Task: estimate the vdW-DF2 result for MgCe₂Si₂ (space group P4/mbm).
Answer: largest spin moment on one atom 0.641 μB
In experiments on it, the ordered moment is 1.4 μB (for Ce, at 2 K, by neutron diffraction, on a single crystal).

Q: What does r²SCAN give for a (101̄0) surface slab of Sr₃PdSn₃Bi₂ (thickness: approx. 14 Å, indexing: ordered cell, substitution: Eu for outermost Sr)?
A: The computed band gap is 0.00 eV.

Task: estimate the optPBE-vdW result for a (010) slab of ordered In₀.₆Ga₀.₄P₀.₂As₀.₈ (space group Cm) (slab thickness = 6.2 Å).
Answer: ionization potential 5.19 eV

Q: What does r2SCAN+D3(BJ) give for ordered Ga₀.₈₇₅Al₀.₁₂₅Te₀.₂₅Se₀.₇₅ (space group P3m1)?
A: The lattice constant a is 3.839 Å and the lattice constant c is 32.60 Å.

Task: estimate the r²SCAN result for the point defect Va(Ba)⁰ in BaY₃Ru (space group P6₃/mmc) (simulation box of 30 atoms).
Answer: mean outward shift of the defect site's first shell of neighbours -0.046 Å and largest shift of a host atom 0.061 Å

Task: estimate the CAM-B3LYP result for ScAl3Te6 (space group R3) (remark: doubtful: it includes the strain energy of another functional's geometry).
Answer: energy of mixing from Sc2Te3 and Al2Te3 in the R-3 structure 34.25 meV/atom

Q: What does PBEsol give for Au₂Cu₂Sn (space group P4/mbm)?
A: The density of states within about 0.4 eV of the Fermi level is 0.265 states/eV per atom.

Task: estimate the r²SCAN result for Nb substituting for Ru in RuB2 (space group Pmmn) (1 in 8).
Answer: density of states within about 0.4 eV of the Fermi level 0.196 states/eV per atom

Task: estimate the r2SCAN+D3(BJ)-ATM result for Ta substituting for Zr (site 3 of 3) in HfZr3S6Se2 (space group P2/m) (1 in 6) (remark: doubtful: the moment doesn't fit the electron count, so bands are partly filled on this k-mesh).
Answer: net spin moment of the cell 0.556 μB and largest spin moment on one atom 0.247 μB

Q: What does PBEsol give for the point defect Va(Ti)⁰ (site 2 of 3) in Ti₅TaC₅ (space group P1̄) (simulation box of 33 atoms)?
A: The density of states within about 0.4 eV of the Fermi level is 0.387 states/eV per atom.

Task: estimate the r²SCAN result for the point defect Va(Zr)⁰ in In₂MnZr₂S₆ (space group C2/m) (33-atom cell, μ_i = μ_i(pure element)) (remark: not the ground state).
Answer: formation energy 6.65 eV

Q: What does optB88-vdW give for a (100) slab of Ir₅Rh₄ (space group I4/mmm) (slab thickness = 16.1 Å)?
A: The density of states within about 0.2 eV of the Fermi level is 1.196 states/eV per atom.

Task: estimate the HSE06 result for the (110) surface of KNa2Sb (space group Fm-3m) (8.2 Å film).
Answer: computed smallest direct gap 0.696 eV
When KNa2Sb (cubic, Fm-3m) is measured, the band gap is 1.0 eV (p-type photocathode).

Q: What does HLE17 give for the (010) surface of CaAs2 (space group P21/m) (9.4 Å film)?
A: The work function is 4.92 eV.

Q: What does rVV10 give for AtCl3 (space group Cmc21)?
A: The volume is 30.8 Å³ per atom.

Task: estimate the EAM (force field) result for Co5CuAl6 (space group Cmmm).
Answer: volume 13.2 Å³ per atom